Calculated properties

DFT-LDA predicts that neutral Ta on the vanadium site (site 1 of 3) in VTaN₂ (space group P3, #143) (36-atom cell, from the pure elements) (remark: doubtful: it includes the strain energy of another functional's geometry) has an E_form of -0.64 eV.
Measurements on Sb2Se3 (Pnma) find an electron affinity of 4.15 eV. BLYP+D3 predicts that a nanosheet of Sb₂Se₃ (space group Pnma, #62) (1 layer) has an electron affinity χ of 4.32 eV.
GGA-PBE predicts that the (110) surface of RuFe2Ni (space group P4/mmm) (8.4 Å film) has a magnetization M of 1.35 μB per atom.
GGA-PBEsol predicts that the α-Sn(111) surface (space group Fd3̄m, #227) (11.3 Å film, hydrogen-capped) has a distance between the slab's top and bottom atomic planes, not counting H of 8.359 Å and a shortest distance between non-H atoms of 2.815 Å.
SevenNet-0+D3(BJ) (machine-learned potential) gives a neutral I vacancy in SbI3 (space group P-31m) (24-atom cell, I-rich) an E_form of 1.42 eV.
SevenNet-l3i5+D3(BJ) (machine-learned potential) gives InGaS3 (space group R3c) an average volume per atom of 20.3 Å3/atom.
GGA-PBE predicts that Y2AlSnSi2 (space group C2/m) (remark: doubtful: it includes the strain energy of another functional's geometry) has an enthalpy of formation of -0.53 eV per atom.
DFT-LDA predicts that a nanosheet of GeSb₂STe₃ (remark: doubtful) has an electron affinity χ of 4.89 eV.
GGA-PBEsol predicts that Cd₃Ir₃Th₂La (space group Amm2, #38) has an enthalpy of formation of -0.55 eV per atom.
PBE+D3 gives a sheet of BN an electron affinity χ of 1.22 eV.
GGA-PBEsol gives Zn₈S₄Se₃Te (space group Pm, #6) (remark: doubtful: it includes the strain energy of another functional's geometry) an enthalpy of formation of -0.63 eV per atom.
WC gives an Au-for-Ni substitution in NiCo₃Si₄ (space group R3, #146) (1 in 4) a density of states within about 0.4 eV of the Fermi energy of 0.380 states/eV per atom.
GGA-PBE gives Zn₃MgO₄ (space group Amm2, #38) an average volume per atom of 12.8 Å3/atom.
In the lab, AlGaO3 (alloy, R-3c) shows a band gap of 6.45 eV (film, XPS energy-loss onset). GGA-PBEsol gives a neutral interstitial F atom in AlGaO₃ (space group R32, #155) (40-atom cell) a computed maximum gap around the Fermi energy of 3.627 eV and a computed HOMO-LUMO energy gap ΔE_HL of 0.000 eV.
PET-MAD-S 1.6 (machine-learned potential) gives the SnPbSSe(112̄0) surface (space group R3m, #160) (8.5 Å film) a surface energy γ of 0.19 J m⁻².
DFT-LDA predicts that the InBNSb(112̄0) surface (space group R3m, #160) (7.2 Å film) has a vacuum work function of 4.59 eV.
In the lab, In2O3 (Ia-3) shows an ionisation energy of 8.15 eV. GGA-PBEsol predicts that the (0001) surface of corundum-type In2O3 (space group R-3c) (7.4 Å film) has a valence band maximum below the vacuum level of 7.24 eV.
GGA-PBE predicts that Sn₂Ni₃Sb₂ (space group C2/m, #12) has an average volume per atom of 18.7 Å3/atom.
r2SCAN meta-GGA predicts that InScY₂N₄ (space group I4̄m2, #119) has a computed band gap of 1.22 eV.
r2SCAN meta-GGA gives the (100) surface of HfZr5Au2Ag (space group Fmm2) (6.9 Å film) a surface energy γ of 1.83 J m⁻².
WC predicts that the YTlS₂(112̄0) surface (space group R3̄m, #166) (5.9 Å film) has a valence band maximum below the vacuum level of 4.27 eV.
DFT-LDA predicts that a nanosheet of HfSTe (space group P3m1, #156) (1 layer) (remark: doubtful) has a vacuum work function of 4.87 eV.
GGA-PBE predicts that the TeO₃(112̄0) surface (space group R3̄c, #167) (5.1 Å film) has a valence band maximum below the vacuum level of 8.70 eV.
GGA-PBEsol predicts that neutral Pt on the Zr site in PtZrSi₂ (space group Pmn2₁, #31) (32-atom cell) has an average nearest-neighbor outward relaxation at the defect site of -0.015 Å and a maximum host-atom displacement Δr_max of 0.206 Å.